Calculated properties

When CTaV (No. 156) is calculated with DFT-PBEsol, the unit-cell edge length a is 3.001 Å, the unit-cell parameter c is 4.703 Å, the mass density is 11.04 g/cm3, the nearest-neighbor distance averaged over all atoms is 2.082 Å and the shortest interatomic distance is 2.042 Å.
When ordered Zr0.75Ti0.25O2 (No. 121) is calculated with DFT-PBE, the unit-cell edge length a is 5.070 Å and the unit-cell parameter c is 10.56 Å.
When InN3ScY (No. 44) is calculated with DFT-r2SCAN, the unit-cell edge length a is 3.327 Å, the cell parameter along the b axis is 4.728 Å, the unit-cell parameter c is 9.891 Å, the mass density is 6.206 g/cm3, the nearest-neighbor distance averaged over all atoms is 2.303 Å and the shortest interatomic distance is 2.275 Å.
We ran DFT-PBE on AlIn5N6 (No. 156) and found that its unit-cell edge length a is 3.504 Å and its unit-cell parameter c is 17.13 Å.
When S_Se (next to 2 Mo and 1 W) in ordered W0.5Mo0.5Se2 (No. 51) (1 in 16) is calculated with PBE+D3(BJ), the unit-cell edge length a is 12.73 Å, the cell parameter along the b axis is 3.272 Å, the unit-cell parameter c is 5.667 Å, the average nearest-neighbor distance at the 3-coordinate dopant site is 2.405 Å and the relative change in volume per atom is -0.713 %.
We ran DFT-PBE on Si_In (next to 1 S and 3 Te) in In2STe2 (No. 8) (1 in 12) and found that its unit-cell edge length a is 14.23 Å, its cell parameter along the b axis is 4.301 Å, its unit-cell parameter c is 6.144 Å, its average nearest-neighbor distance at the 4-coordinate dopant site is 2.473 Å and its relative change in volume per atom is -0.321 %.
When orthorhombic ClKO4 is calculated with DFT-PBE, the unit-cell edge length a is 9.041 Å, the cell parameter along the b axis is 5.807 Å, the unit-cell parameter c is 7.428 Å, the mass density is 2.360 g/cm3, the nearest-neighbor distance averaged over all atoms is 1.706 Å and the shortest interatomic distance is 1.453 Å. In the lab, it shows a = 8.768, b = 5.624, c = 7.204 Å (120 K, diffraction, on the paper's own axes) and a density of 2.52 g/cm³ (orthorhombic).
We ran DFT-PBE on ordered Ga0.5Al0.5P (No. 8) and found that its unit-cell edge length a is 14.44 Å, its cell parameter along the b axis is 3.885 Å, its unit-cell parameter c is 6.724 Å and its lattice parameter β (conventional cell) is 117.7 °.
We ran DFT-PBEsol on Ge_As (site 2 of 2) in ordered InP0.6As0.4 (No. 8) (1 in 6) and found that its unit-cell edge length a is 7.296 Å, its cell parameter along the b axis is 4.216 Å, its unit-cell parameter c is 17.39 Å, its average nearest-neighbor distance at the 4-coordinate dopant site is 2.580 Å and its relative change in volume per atom is 0.010 %.
We ran DFT-r2SCAN on N_O (site 4 of 4) in BaO6SrTi2 (No. 99) (16.7% N) and found that its unit-cell edge length a is 3.970 Å, its unit-cell parameter c is 8.011 Å, its average nearest-neighbor distance at the 2-coordinate dopant site is 1.969 Å and its relative change in volume per atom is 1.471 %.
When Na substituting for Ba in BaCaF4 (R-3m) (1 in 4) is calculated with DFT-PBE, the unit-cell edge length a is 4.119 Å, the unit-cell parameter c is 20.45 Å, the average nearest-neighbor distance at the 8-coordinate dopant site is 2.609 Å and the relative change in volume per atom is -3.467 %.
When ordered Hf0.5Ti0.5O2 (No. 109) is calculated with DFT-PBEsol, the unit-cell edge length a is 6.681 Å, the unit-cell parameter c is 6.165 Å, the mass density is 7.009 g/cm3, the nearest-neighbor distance averaged over all atoms is 1.968 Å and the shortest interatomic distance is 1.939 Å. Measurements on Hf0.5Ti0.5O2 (Pbcn) find a density of 7.21 g/cm³.